First-principles data

Within PBEsol, Al₂TaTi [P4/mmm] is found to have an atomic volume of 16.1 Å3/atom. Experiment gives In (I4/mmm) a volume of 26.02 Å³/atom (diffraction). Within PET-OMat-S (machine-learned potential), In [I4/mmm] is found to have an atomic volume of 27.5 Å3/atom. Within PBEsol, cubic perovskite MgRbF₃ [Pm3̄m] is found to have an atomic volume of 13.4 Å3/atom. Experimentally, Zn2CaAs2 (P-3m1) has a volume of 21.03 Å³/atom (diffraction). Zn₂CaAs₂ [P3̄m1] was studied in PET-OMAD-S (machine-learned potential), where its atomic volume equals 20.4 Å3/atom. Experiment gives ZrH (P42/mmc) a volume of 13.01 Å³/atom (diffraction). γ-ZrH was studied in PET-OMat-S (machine-learned potential), where its atomic volume equals 13.1 Å3/atom. PtTiSi [F4̄3m] was studied in PBEsol, where its atomic volume equals 16.6 Å3/atom. Within PBEsol, B₂NP [P4̄m2] (-0.5% uniaxial strain along [001]) is found to have an atomic volume of 8.6 Å3/atom. TaHfC₂ [P4/nmm] (2 + 2 superlattice) was studied in PBEsol, where its atomic volume equals 11.5 Å3/atom. Within LDA, Al₂BAs₃ [I4̄m2] (-0.5% biaxial strain in the (110) plane) is found to have an atomic volume of 19.1 Å3/atom. Experiment gives Li2CN2 (I4/mmm) at ambient pressure a volume of 11.78 Å³/atom (diffraction). Within PET-OMat-S (machine-learned potential), Li2CN2 [I4/mmm] (at 6 GPa) is found to have an atomic volume of 10.7 Å3/atom. As measured, unstrained In2Au (Fm-3m) has a volume of 22.91 Å³/atom (diffraction). Within PET-MAD-S 1.6 (machine-learned potential), In₂Au [Fm3̄m] (+1% uniaxial strain along [110]) is found to have an atomic volume of 23.7 Å3/atom. As measured, unstrained Ga (Cmce) has a volume of 19.59 Å³/atom (diffraction). Within PBEsol, alpha-Ga (+1% uniaxial strain along [100]) is found to have an atomic volume of 19.2 Å3/atom. Experiment gives unstrained MgH2O2 (P-3m1) a volume of 8.15 Å³/atom (diffraction). brucite (MgH₂O₂) (+3% biaxial strain in the (0001) plane) was studied in PET-OMat-S+D3(BJ) (machine-learned potential), where its atomic volume equals 8.3 Å3/atom. Experiment gives unstrained Li (Im-3m) a volume of 21.61 Å³/atom (293 K, diffraction). Li [Im-3m] (+1.6% biaxial strain in the (001) plane) was studied in rev-vdW-DF2, where its atomic volume equals 20.3 Å3/atom. Within PBE, Sr₄TeO₃ [Pm3̄m] is found to have an atomic volume of 24.4 Å3/atom. In experiments on Zn (P63/mmc), the volume is 15.21 Å³/atom (diffraction). hexagonal close-packed Zn was studied in PBE, where its atomic volume equals 14.6 Å3/atom. In the lab, Ba2PCl (R-3m) shows a volume of 35.15 Å³/atom (diffraction). Within r2SCAN, Ba2PCl [R-3m] is found to have an atomic volume of 35.5 Å3/atom. Experiment gives Ir2Y (Fd-3m) a volume of 17.75 Å³/atom (diffraction). Within PBE, cubic Laves phase Ir₂Y is found to have an atomic volume of 18.1 Å3/atom. In the lab, unstrained PbS (Fm-3m) shows a volume of 25.86 Å³/atom (120 K, diffraction). galena (PbS) (+3.6% biaxial strain in the (001) plane) was studied in LDA, where its atomic volume equals 26.1 Å3/atom. Measurements on unstrained BaSe (Fm-3m) find a volume of 35.94 Å³/atom (diffraction). rock salt BaSe [Fm3̄m] (+1% biaxial strain in the (001) plane) was studied in SCAN, where its atomic volume equals 37.4 Å3/atom. Pt3Au [Pm-3m] was studied in PBEsol, where its atomic volume equals 15.5 Å3/atom. In the lab, CaSi (Cmcm) shows a volume of 24.22 Å³/atom (diffraction). Within PET-OMAD-S (machine-learned potential), CrB-type CaSi [Cmcm] is found to have an atomic volume of 23.0 Å3/atom. Experiment gives AlN (P63mc) a volume of 10.43 Å³/atom (diffraction). 2H-AlN was studied in PBEsol, where its atomic volume equals 10.5 Å3/atom. Measurements on CuSe2 (Pnnm) find a volume of 20.40 Å³/atom (diffraction). Within PBE, CuSe2 [Pa-3] is found to have an atomic volume of 19.6 Å3/atom.